DFT results

barium lanthanum copper selenide (BaLaCuSe4) (I4mm, No. 107) was studied in HSE06, where its formation energy equals -1.5 eV/atom. Ga2O3 (Pbcn) was studied in PBEsol, where its density equals 6.593 g/cm³, its mean distance to the nearest neighbour equals 1.942 Å, its lattice constant a equals 7.355 Å, its lattice constant b equals 5.013 Å, its lattice constant c equals 5.122 Å and its mean distance from Ga to its 6 nearest neighbours equals 2.011 Å. Experiment gives Ga2O3 (hexagonal) a density of 6440 kg/m³. Within PBEsol, magnesium vanadium oxide (Mg2V2O7) (C2/m, No. 12) is found to have a lowest optical phonon at the zone centre (negative if imaginary) of 75.41 cm⁻¹, a mean electronic relative permittivity of 4.416 and a long-wavelength refractive index (mean over directions) of 2.101. strontium zirconium oxide (SrZrO3) (Imma, No. 74) was studied in HSE06+BSE, where its binding energy of the lowest direct exciton equals 0.665 eV and its refractive index at 589 nm with excitons equals 2.118. Within PBEsol, Ga3AlPAs3 (Pmm2, No. 25) (remark: doubtful) is found to have a static dielectric constant of 14. BaZrAsPO8 (Cm, No. 8) (-0.8% biaxial strain in the (001) plane) was studied in HSE06+BSE, where its binding energy of the lowest direct exciton equals 1.212 eV, its energy of the lowest bright exciton equals 4.824 eV and its refractive index at 589 nm with excitons equals 1.843. Within r2SCAN+D4, zinc-blende GaSb (-1.5% biaxial strain in the (110) plane) is found to have a volume of 28 Å³/atom. Within SCAN+rVV10, magnesium lead tin sulfide (MgPb2SnS4) (P2/m, No. 10) (-1.2% uniaxial strain along [100]) is found to have a volume of 23 Å³/atom. Within HSE06, La3Zn2Ga (P4/mmm) (+1.5% biaxial strain in the (100) plane, other dimensions held) is found to have a density of states within about 0.2 eV of the Fermi level of 0.906 states/eV per atom, an energy relative to the unstrained cell of 3.904 meV/atom and a mean in-plane stress, positive in tension of 1.525 GPa. Cd2Sn2NAs3 (C2) was studied in r2SCANh, where its volume equals 24 Å³/atom. Within PBEsol, In4Se5S (Pm) (on the lattice of Sc4Se5S) is found to have a lowest optical phonon at the zone centre (negative if imaginary) of 34.86 cm⁻¹. LuIn2AuO6 (P-1) was studied in r2SCAN, where its volume equals 13 Å³/atom. In2GaSe3 (C2/m) was studied in LDA, where its hole mass (harmonic mean over directions) equals 0.294 m_e and its energy of mixing from GaSe and InSe in the C2/m structure equals 4.842 meV/atom. rock-salt GaN (Fm-3m) was studied in PBEsol, where its shear modulus (Hill average) equals 153.0 GPa, its Young's modulus (Hill average) equals 376.1 GPa, its elastic constant C11 equals 353.6 GPa, its elastic constant C12 equals 170.1 GPa, its elastic constant C44 equals 215.6 GPa and its Poisson's ratio (Hill average) equals 0.229. Experimentally, GaN (P63mc) has a shear modulus of 118 GPa, a Young's modulus of 295 GPa (nanoindentation) and a Poisson's ratio of 0.255 (isotropic average of measured elastic constants). Within r2SCANh, LuHfNO2 (I212121) is found to have a calculated band gap of 3.6 eV. Ti6AgSn2 intermetallic (P-62m, No. 189) was studied in r2SCAN+SOC, where its formation energy equals -0.1 eV/atom.